Calculations on NaLi2WO3F3 (R3) with GGA-PBEsol yield a static dielectric constant of 8.7.
Calculations on Ba2SrCd2 (P-3m1, trigonal) (fixed Ba2SrIn2 cell) with r²SCAN yield a mean distance to the nearest neighbour of 3.485 Å and a mean distance from the Cd site to its 11 nearest neighbours of 3.682 Å.
Calculations on PMCA CZTS with rVV10 yield a volume of 20.7 Å³/atom. In experiments on Cu2ZnSnS4 (I-4), the volume is 20.02 Å³/atom (293 K, diffraction).
With GGA-PBEsol, we obtain for rock-salt sodium fluoride a volume of 12.3 Å³/atom. When it is measured, the volume is 12.49 Å³/atom (341 K, diffraction).
Calculations on W5Mo (P4/mmm, tetragonal) (fixed Nb5Mo cell) with HSE yield a density of states within about 0.2 eV of the Fermi level of 0.391 states/eV per atom.
Calculations on Pd2CuSn4 (R-3m) (+1.8% shear strain between [0001] and [1-100]) with r²SCAN (remark: without LO-TO splitting) yield a highest zone-center phonon frequency of 214 cm-1.
With HSEsol, we obtain for Ca2Al2In (Immm) a volume of 25.5 Å³/atom.
Calculations on Tl2MgGeS4 (I-42m, tetragonal) with DFT-LDA yield a volume of 22.7 Å³/atom.
Calculations on RuIrGeSi (P4mm, tetragonal) with HSE yield a theoretical band gap of 0.00 eV.
With GFN1-xTB (tight binding), we obtain for InAl2BAs4 (P3m1, trigonal) (remark: without LO-TO splitting) a highest zone-center phonon frequency of 585 cm-1.
Calculations on SrGa2Si2 (P-3m1, trigonal) with HSEsol+SOC yield a theoretical band gap of 0.00 eV.
With r²SCAN, we obtain for K2CdSnBi2 (P3m1, trigonal) (fixed K2PbSnBi2 cell) a lowest optical phonon at the zone centre (negative if imaginary) of 17.71 cm⁻¹.
With GGA-PBEsol, we obtain for Pb9Te2Se (C2/m, monoclinic) (remark: doubtful: it relaxed to a cell whose proportions differ from the given one's by over 8%) a density of states within about 0.4 eV of the Fermi level of 0.501 states/eV per atom.
With r²SCAN, we obtain for shcherbinaite (vanadium pentoxide) ((100) in-plane biaxial strain of +1.5%) an energy relative to the unstrained cell of 1.923 meV/atom and a mean in-plane stress, positive in tension of 1.536 GPa.
With r²SCAN+D3(BJ)-ATM, we obtain for aluminum tetraoxycarbide (Al4CO4) (Cmc2_1, orthorhombic) (-2% uniaxial deformation along [010]) (remark: without LO-TO splitting) a highest zone-center phonon frequency of 933 cm-1.
Calculations on AlBNP (Pmm2, orthorhombic) ((010) in-plane biaxial strain of -2%) with HSE yield a density of states within about 0.2 eV of the Fermi level of 0.135 states/eV per atom and a mean in-plane stress, positive in tension of -4.922 GPa.